Simulation summary

ordered Sn$_{0.5}$Si$_{0.5}$O$_2$ (C2) (at 12 GPa) was studied in PBE, where its lattice constant a equals 5.044 Å, its lattice constant b equals 9.131 Å, its lattice constant c equals 6.553 Å, its density equals 4.686 g/cm³, its mean distance to the nearest neighbour equals 1.698 Å and its mean distance from the Sn site to its 4 nearest neighbours equals 1.980 Å.
1T-PtSe2 (P-3m1) (at 2 GPa) was studied in PBE+D3(BJ), where its lattice constant a equals 3.759 Å, its lattice constant c equals 4.704 Å, its density equals 10.19 g/cm³ and its mean distance to the nearest neighbour equals 2.518 Å. When PtSe2 (1T, P-3m1) at ambient pressure is measured, a = 3.728, c = 5.081 Å. When PtSe2 (P-3m1) at ambient pressure is measured, the density is 9.53 g/cm³.
Within PBEsol, Te3SeO12 (P4/m) is found to have a lattice constant a of 5.151 Å, a lattice constant c of 7.496 Å, a density of 5.458 g/cm³, a mean distance to the nearest neighbour of 1.860 Å, a shortest distance from Te to its first shell of neighbours of 1.874 Å and a longest distance from Te to its first shell of neighbours of 1.960 Å.
Hg$_4$GaVO$_8$ (F222) was studied in PBE+D3(BJ), where its lattice constant a equals 6.747 Å, its lattice constant b equals 10.67 Å, its lattice constant c equals 11.78 Å, its density equals 8.233 g/cm³, its mean distance to the nearest neighbour equals 1.888 Å and its shortest distance from O to its first shell of neighbours equals 1.726 Å.
HfVP (Pnma) was studied in PBE, where its lattice constant a equals 6.590 Å, its lattice constant b equals 3.479 Å and its lattice constant c equals 7.853 Å.
Within PBE, In$_4$Ga$_3$AlN$_8$ (Pm) is found to have a lattice constant a of 8.007 Å, a lattice constant b of 3.369 Å, a lattice constant c of 8.099 Å, a density of 6.148 g/cm³, a mean distance to the nearest neighbour of 2.018 Å and a β of the conventional cell of 93.52 °.
Within PBEsol, Ba$_2$H$_3$NO$_6$ (P$\bar{6}$2m) ((0001) plane strained biaxially by +3.6%) is found to have a lattice constant a of 7.140 Å, a lattice constant c of 3.679 Å, a density of 3.963 g/cm³, a mean distance to the nearest neighbour of 1.376 Å, a shortest distance from Ba to its first shell of neighbours of 2.784 Å and a longest distance from Ba to its first shell of neighbours of 3.091 Å. Experiment gives unstrained Ba2H3NO6 (P-62m) a = 6.907, c = 3.803 Å (150 K, diffraction).
BaLiTeF (P4/nmm) was studied in PBEsol, where its lattice constant a equals 4.467 Å, its lattice constant c equals 9.616 Å, its density equals 5.035 g/cm³, its mean distance to the nearest neighbour equals 2.711 Å, its shortest distance from Ba to its first shell of neighbours equals 2.649 Å and its longest distance from Ba to its first shell of neighbours equals 2.649 Å.
Within PBE+D3(BJ), W$_2$Mo$_2$S$_3$Se$_5$ (P3m1) ((0001) plane strained biaxially by -3%) is found to have a lattice constant a of 3.134 Å, a lattice constant c of 25.32 Å, a density of 8.101 g/cm³, a mean distance to the nearest neighbour of 2.452 Å, a shortest distance from W to its first shell of neighbours of 2.397 Å and a longest distance from W to its first shell of neighbours of 2.520 Å.
CsLaS$_2$ (R$\bar{3}$m) ((0001) plane strained biaxially by +1%) was studied in PBEsol, where its lattice constant a equals 4.326 Å, its lattice constant c equals 23.60 Å, its density equals 4.376 g/cm³, its mean distance to the nearest neighbour equals 3.051 Å, its shortest distance from Cs to its first shell of neighbours equals 3.504 Å and its longest distance from Cs to its first shell of neighbours equals 3.504 Å. As measured, unstrained CsLaS2 (α-NaFeO2 type, R-3m) has a = 4.306, c = 24.08 Å (X-ray diffraction).
ScIn$_3$O$_6$ (R3) (+1% [11$\bar{2}$0] uniaxial strain) was studied in LDA, where its lattice constant a equals 5.415 Å, its lattice constant c equals 14.31 Å, its density equals 6.609 g/cm³, its mean distance to the nearest neighbour equals 2.087 Å, its shortest distance from O to its first shell of neighbours equals 2.050 Å and its longest distance from O to its first shell of neighbours equals 2.262 Å.
Within PBE, Ti3Co3Si2Ge (P-6) (+1% biaxial strain in the (0001) plane) is found to have a lattice constant a of 6.149 Å, a lattice constant c of 3.663 Å, a density of 6.217 g/cm³, a mean distance to the nearest neighbour of 2.431 Å, a shortest distance from Ti to its first shell of neighbours of 2.567 Å and a longest distance from Ti to its first shell of neighbours of 3.234 Å.
Within rev-vdW-DF2, tungsten titanium molybdenum telluride (WTiMo2Te8) (Pmm2) (under uniaxial strain of -1.5% in the [100] direction) is found to have a lattice constant a of 3.515 Å, a lattice constant b of 13.92 Å, a lattice constant c of 6.235 Å, a density of 7.860 g/cm³, a mean distance to the nearest neighbour of 2.734 Å and a shortest distance from Ti to its first shell of neighbours of 2.744 Å.
CrCoNi$_2$B$_4$ (Pm) ((001) plane strained biaxially by +0.75%) was studied in PBE, where its lattice constant a equals 4.060 Å, its lattice constant b equals 3.017 Å, its lattice constant c equals 5.321 Å, its density equals 6.919 g/cm³, its mean distance to the nearest neighbour equals 1.967 Å and its shortest distance from Cr to its first shell of neighbours equals 2.135 Å.
InGaAl2N4 (I-4) was studied in LDA, where its lattice constant a equals 4.524 Å, its lattice constant c equals 8.980 Å, its density equals 5.323 g/cm³, its mean distance to the nearest neighbour equals 1.918 Å, its shortest distance from In to its first shell of neighbours equals 2.113 Å and its longest distance from In to its first shell of neighbours equals 2.113 Å.
TiGeSi (Fdd2) was studied in r²SCAN, where its lattice constant a equals 4.906 Å, its lattice constant b equals 8.644 Å, its lattice constant c equals 8.432 Å, its density equals 5.519 g/cm³ and its mean distance to the nearest neighbour equals 2.577 Å.
ordered Hf$_{0.5}$Zr$_{0.5}$S$_2$ (P$\bar{3}$m1) (-1.6% [1$\bar{1}$00] uniaxial strain) was studied in PBE+D3(BJ), where its lattice constant a equals 3.576 Å, its lattice constant c equals 11.50 Å, its density equals 5.141 g/cm³, its mean distance to the nearest neighbour equals 2.533 Å, its shortest distance from Zr to its first shell of neighbours equals 2.540 Å and its longest distance from Zr to its first shell of neighbours equals 2.552 Å.
Within PBE, GaAlAsSb (R3m) ((0001) plane strained biaxially by +0.8%) is found to have a lattice constant a of 4.280 Å, a lattice constant c of 20.68 Å, a density of 4.453 g/cm³, a mean distance to the nearest neighbour of 2.551 Å, a shortest distance from Sb to its first shell of neighbours of 2.651 Å and a longest distance from Sb to its first shell of neighbours of 2.688 Å.
Within r²SCAN, IrPtGe$_2$ (Pmn2$_1$) (at 9 GPa) is found to have a lattice constant a of 3.619 Å, a lattice constant b of 5.498 Å, a lattice constant c of 6.127 Å, a density of 14.51 g/cm³, a mean distance to the nearest neighbour of 2.450 Å and a shortest distance from Ir to its first shell of neighbours of 2.460 Å.
Hf$_2$Zn (I4/mmm) was studied in PBE, where its lattice constant a equals 3.238 Å, its lattice constant c equals 11.33 Å, its density equals 11.81 g/cm³ and its mean distance to the nearest neighbour equals 2.915 Å. In the lab, it shows a = 3.25, c = 11.21 Å (MoSi2 type).
ordered Sn$_{0.5}$Ge$_{2.5}$N$_4$ (R$\bar{3}$m) ((11$\bar{2}$0) plane strained biaxially by -2.4%) was studied in r²SCAN, where its lattice constant a equals 5.814 Å, its lattice constant c equals 14.24 Å, its density equals 6.968 g/cm³, its mean distance to the nearest neighbour equals 1.912 Å, its shortest distance from Ge to its first shell of neighbours equals 1.852 Å and its longest distance from Ge to its first shell of neighbours equals 2.027 Å.
Within r2SCAN+D3(BJ), NbNBr (Pmn2$_1$) (+0.5% [100] uniaxial strain) is found to have a lattice constant a of 3.257 Å, a lattice constant b of 7.951 Å, a lattice constant c of 4.948 Å, a density of 4.842 g/cm³, a mean distance to the nearest neighbour of 2.131 Å and a shortest distance from N to its first shell of neighbours of 1.866 Å.
Ni$_3$Bi$_4$ (C2/m) was studied in PBE, where its lattice constant a equals 13.02 Å, its lattice constant b equals 4.185 Å, its lattice constant c equals 5.795 Å, its density equals 11.16 g/cm³, its mean distance to the nearest neighbour equals 2.737 Å and its β of the conventional cell equals 107.4 °.
AlN (F$\bar{4}$3m) ((111) plane strained biaxially by -1%) was studied in PBE, where its lattice constant a equals 4.382 Å, its density equals 3.235 g/cm³, its mean distance to the nearest neighbour equals 1.895 Å, its shortest distance from N to its first shell of neighbours equals 1.895 Å, its longest distance from N to its first shell of neighbours equals 1.905 Å and its strain normal to the (111) plane equals 0.350 %. When unstrained AlN (P63mc) is measured, the density is 3.3 g/cm³ (ceramic, 99% purity). When unstrained AlN (zincblende, F-43m) is measured, a = 4.38 Å (298 K).